1. chalcopyrite cadmium silicon diphosphide, on the r2SCAN structure: DD-RSH-CAM with spin-orbit coupling calculated E_gap 2.04 eV; vs expt.: band gap = 2.2 eV (chalcopyrite, 0 K)
2. B2 caesium bromide: DFT-HSE06 calculated E_gap 5.50 eV; vs expt.: band gap = 7.3 eV